Computed values

- tetragonal AsSbTh (space group P4/nmm): GGA-PBEsol electron-phonon resistivity at 300 K along the direction of highest conductivity 12.50 μΩ·cm, maximum-to-minimum directional resistivity ratio 1.84, electrical resistivity of a square nanowire 8 nm wide at 300 K 38.7 μΩ·cm
- hexagonal Bi<sub>2</sub>RuZr<sub>6</sub> (space group P-62m): GGA-PBEsol electron-phonon resistivity at 300 K along the direction of highest conductivity 63.12 μΩ·cm, maximum-to-minimum directional resistivity ratio 3.65, ρ<sub>ph</sub>(77 K) from Ziman's resistivity formula 24.03 μΩ·cm, temperature coefficient of the phonon-limited resistivity at 300 K 0.35 % per K, Drude relaxation time at 300 K 4.5 fs, unscreened plasma energy ħω_p calculated with the PBEsol functional 2.98 eV
- tetragonal H<sub>4</sub>La<sub>3</sub>N<sub>3</sub>Sr<sub>2</sub> (space group I4/mmm): r²SCAN atomic volume 16.9 Å^3/atom
- Ba3In2P4 (space group C2/c), temperature: 300: Boltzmann equation in PET-MAD, on a structure that the potential relaxed and DFT didn't relative coherence contribution to the lattice thermal conductivity at 300 K (BTE, machine-learned potential) 9 %, relative contribution of four-phonon processes to the scattering of heat-carrying modes at 300 K, from the Boltzmann transport equation with a machine-learned potential 8 %, κ-weighted median phonon MFP (MLIP, BTE, 300 K) 31.8 nm
- orthorhombic Au<sub>4</sub>Si<sub>2</sub>Y (space group Cmmm): r²SCAN volumetric mass density 12.14 g/cm³, decomposition energy ΔE<sub>d</sub> (compound minus competing phases) -16 meV atom⁻¹, crystal binding energy relative to isolated atoms 4.35 eV/atom, electronic density of states at the Fermi level N(E<sub>F</sub>) 0.28 per eV per atom
- ilmenite-type TiSnO3 (space group R-3): r²SCAN atomic volume 16.1 Å^3/atom
- tetragonal BaO<sub>2</sub> (space group I4/mmm): r2SCAN+rVV10 max. Brillouin FOM (n⁷p²/ρv) 165.7 10⁻⁹ m² s/kg, pressure dependence of the mean index of refraction d⟨n⟩/dP 4.55 10⁻³ per GPa, maximum stress-optic coefficient 11.2 per TPa, maximum acousto-optic figure of merit M<sub>2</sub> for longitudinal waves 12.06 10⁻¹⁵ s³/kg
- orthorhombic La<sub>2</sub>PbZn<sub>5</sub> (space group Cmcm): r2SCAN, from the Fermi surface average plasma frequency ω<sub>p</sub> 2.75 eV
- rhombohedral Pd<sub>2</sub>Se<sub>3</sub>Tl (space group R-3m): HSE calculated band gap 0.89 eV
- Mg2ZnP2 (space group P3m1): r²SCAN (remark: without LO-TO splitting) highest phonon wavenumber at q = 0 (without LO–TO splitting) 362 cm⁻¹
- orthorhombic CKN (space group Imm2): r²SCAN electronic dielectric constant 2.02, lowest Γ-point optical vibrational wavenumber 120 cm⁻¹, wavenumber of the highest vibrational mode at the Brillouin zone center with TO–LO splitting 2146 cm⁻¹, mean polar phonon frequency 147 cm⁻¹
- hexagonal CNbTlZr (space group P-6m2): GGA-PBEsol electron-phonon resistivity at 300 K along the direction of highest conductivity 30.67 μΩ·cm, maximum-to-minimum directional resistivity ratio 1.74, ρ<sub>ph</sub>(77 K) from Ziman's resistivity formula 5.15 μΩ·cm, temperature coefficient of the phonon-limited resistivity at 300 K 0.38 % per K, Drude relaxation time at 300 K 18.6 fs, unscreened plasma energy ħω_p calculated with the PBEsol functional 2.71 eV
- rhombohedral AsF<sub>6</sub>K (space group R-3): r2SCAN+rVV10 atomic volume 14.4 Å^3/atom; vs lab value: volume 14.17 Å³/atom (291 K, diffraction)
- triclinic ITeZr (space group P-1): r2SCAN+rVV10 (remark: the magnetic order is undecided) largest atom-resolved magnetic moment 0.56 μ_B, magnetization 0.00 T, Fermi-level spin polarization magnitude 0.0 %, lowest energy among non-FM spin configurations, referenced to FM -2.4 meV per magnetic atom
- monoclinic F<sub>8</sub>Hg<sub>3</sub>MoO<sub>2</sub>Ti (space group P2<sub>1</sub>): r2SCAN with independent particles and HSE06's gap, at long wavelengths independent-particle birefringence Δn in the long-wavelength limit 0.419, independent-particle refractive index in the long-wavelength limit 2.00
- Tl3VO4 (space group I-43m): r2SCAN+rVV10 formation energy from the elements -1.61 eV/atom
- Al1 Sc1 Se3 (space group R3m, No. 160): r2SCAN+rVV10 (remark: without LO-TO splitting) highest phonon wavenumber at q = 0 (without LO–TO splitting) 439 cm⁻¹
- SnGeO4 (space group Cmmm): HSE calculated band gap 3.06 eV
- tetragonal HTl<sub>6</sub>Y (space group P4/nmm): r2SCAN+rVV10 ħω_p (largest principal component) 5.49 eV, difference between the maximum and minimum plasma frequencies 2.85 eV
- B3AsP2 (space group R3m): PBE0 atomic volume 12.2 Å^3/atom
- CaMgSi2N4 (space group I-4): r²SCAN volumetric mass density 3.25 g/cm³, decomposition energy ΔE<sub>d</sub> (compound minus competing phases) 73 meV atom⁻¹, crystal binding energy relative to isolated atoms 5.36 eV/atom
- hexagonal SnTl<sub>3</sub>Zr<sub>5</sub> (space group P6<sub>3</sub>/mcm): PBEsol, at 300 K with vibrations atomic volume at 300 K with phonon contributions (PBEsol) 22.30 Å^3/atom
- K3AuO (space group Pm-3m): r2SCAN+rVV10 pressure dependence of the mean index of refraction d⟨n⟩/dP 17.22 10⁻³ per GPa, maximum stress-optic coefficient 64.97 per TPa, maximum acousto-optic figure of merit M<sub>2</sub> for longitudinal waves 53.63 10⁻¹⁵ s³/kg, max. Brillouin FOM (n⁷p²/ρv) 26.0 10⁻⁹ m² s/kg
- orthorhombic Ca<sub>3</sub>P<sub>2</sub> (space group Pnma): r2SCAN+rVV10 formation energy from the elements -1.34 eV/atom; vs lab value: Ca3P2 (phase not stated): formation enthalpy -506.5 kJ/mol, or -1.05 eV/atom (298 K, relative to white phosphorus)
- tetragonal Ni<sub>4</sub>Ta (space group I4/m): r²SCAN volumetric mass density 11.77 g/cm³, decomposition energy ΔE<sub>d</sub> (compound minus competing phases) 55 meV atom⁻¹, crystal binding energy relative to isolated atoms 5.53 eV/atom, electronic density of states at the Fermi level N(E<sub>F</sub>) 1.18 per eV per atom
- tetragonal AsCsSr (space group P4/nmm): HSE calculated minimum direct energy gap 1.79 eV, volumetric mass density 3.92 g/cm³, decomposition energy ΔE<sub>d</sub> (compound minus competing phases) -79 meV atom⁻¹
- KAlW2O8 (space group P-3m1): evGW0 calculated band gap 7.97 eV
- cubic SiTc (space group Pm-3m): r²SCAN formation energy from the elements -0.42 eV/atom
- tetragonal HfIrSn<sub>4</sub> (space group P4/nbm): r²SCAN spectrally averaged (700–1350 nm) volume-normalised absorption of a small nanosphere in water 5.3 μm² per μm³, spectrally averaged (400–700 nm) volume-normalised absorption of a small nanosphere in water 11.1 μm² per μm³
- Sr3CdZn5O9 (space group Cc): r²SCAN electronic dielectric constant 3.90, lowest Γ-point optical vibrational wavenumber 19 cm⁻¹, wavenumber of the highest vibrational mode at the Brillouin zone center with TO–LO splitting 575 cm⁻¹, mean polar phonon frequency 157 cm⁻¹
- trigonal Cu<sub>4</sub>I<sub>2</sub>S (space group P-3m1): r2SCAN+D4 atomic volume 20.9 Å^3/atom
- LuTiNbO6 (space group R3): r²SCAN electronic dielectric constant 4.39, lowest Γ-point optical vibrational wavenumber 144 cm⁻¹, wavenumber of the highest vibrational mode at the Brillouin zone center with TO–LO splitting 854 cm⁻¹